Mg₂LuTaO₆ in P4/mmm by PBEsol -> formation energy -2.39 eV/atom
ordered W₀.₅Mo₀.₅Co₃ in P-6m2, at 20 gigapascals by PBE -> net magnetic moment 0.20 μB/atom
Ga₄Al₂N₃Sb₃ in Cm by PBEsol+D3(BJ) (remark: doubtful) -> density of states within about 0.4 eV of the Fermi level 0.237 states/eV per atom
Mg₇La in P4/mmm, biaxially strained by -2% in the (001) plane by LDA -> theoretical band gap 0.00 eV
Hf₂TiCrN₄ in P2/m, biaxially strained by +1.5% in the (100) plane by PBEsol -> density of states within about 0.2 eV of the Fermi level 0.436 states/eV per atom, spin polarisation near the Fermi level -8.71 %, largest spin moment on one atom 1.538 μB
Be₂ZnCl₆ in C222 by r2SCAN -> density 1.948 g/cm³, mean distance to the nearest neighbour 2.053 Å, lattice constant a 6.468 Å, lattice constant b 10.85 Å, lattice constant c 7.198 Å, mean distance from the Cl site to its first shell of neighbours 2.031 Å
scheelite-type HfGeO₄, uniaxially strained by -1.5% along [100] by RPBE (remark: doubtful) -> mean electron effective mass 0.71 m_e
orthorhombic OsB₂ by RPBE -> volume 9.3 Å³/atom; vs observed: volume = 9.18 Å³/atom (diffraction)
BiNbTe₄ in Imma, biaxially strained by +0.5% in the (010) plane by optB88-vdW -> energy relative to the unstrained cell 0.225 meV/atom, mean in-plane stress, positive in tension 0.208 GPa
BaSrHf2O6 in P4/mmm, -1.5% biaxial strain in the (001) plane by PBEsol -> strain normal to the (001) plane 0.712 %
gamma-Ge3N4 in Fd-3m by LDA -> energy relative to the P31c structure 13.31 meV/atom
Ta₂NbSi₆ in C222, at 2.5 gigapascals by SevenNet-l3i5 (machine-learned potential) -> volume 14.5 Å³/atom
CsS₂ in I4/mmm by PBEsol -> lowest optical phonon at the zone centre (negative if imaginary) 100.6 cm⁻¹
Sb2Te3 in R-3m, -3% biaxial strain in the (0001) plane by LDA -> energy relative to the unstrained cell 13.96 meV/atom, mean in-plane stress, positive in tension -2.418 GPa
PbSnI₄ in R-3m by r2SCAN+rVV10 -> volume 41.6 Å³/atom
FePdPtNi in Pmmm by revPBE -> net magnetic moment 1.17 μB/atom
rock-salt AgCl, uniaxially strained by +3% along [001] by PBE -> theoretical band gap 0.80 eV; vs observed: unstrained AgCl (Fm-3m): band gap = 3.2 eV (indirect)
Mg₂SnBr₆, freestanding sheet, biaxially strained in plane by -0.8% by PET-OMat-S (machine-learned potential) -> energy relative to the unstrained cell 0.650 meV/atom, mean in-plane stress, positive in tension -0.278 N/m
Nb₂O₅ in P2/m by WC (remark: doubtful: it includes the strain energy of another functional's geometry) -> formation energy -2.72 eV/atom; vs observed: formation enthalpy = -454 kcal/mol (high-temperature form, 298 K)
ScMnO₃ in R-3c by HSE06 -> net magnetic moment 0.80 μB/atom
Sr₂TiSnO₆ in P4/mmm, constrained to the Ba₂TiSnO₆ lattice by MACE-MPA-0 (machine-learned potential) -> shear modulus (Hill average) 78.92 GPa, Young's modulus (Hill average) 192.3 GPa, elastic constant C11 211.4 GPa, elastic constant C12 63.87 GPa, elastic constant C13 62.93 GPa, elastic constant C33 222.4 GPa
W4SSe6Te in Cm, -0.75% biaxial strain in the (100) plane by rev-vdW-DF2 -> hole mass (harmonic mean over directions) 1.062 m_e, energy relative to the unstrained cell 1.695 meV/atom, mean in-plane stress, positive in tension -1.678 GPa
Nb2NAsO in P2/m by PBEsol -> density of states within about 0.2 eV of the Fermi level 0.537 states/eV per atom
ordered Ta₀.₅Nb₀.₅WMo in Amm2, +2% [010] uniaxial strain, lateral dimensions fixed by PBE -> theoretical band gap 0.00 eV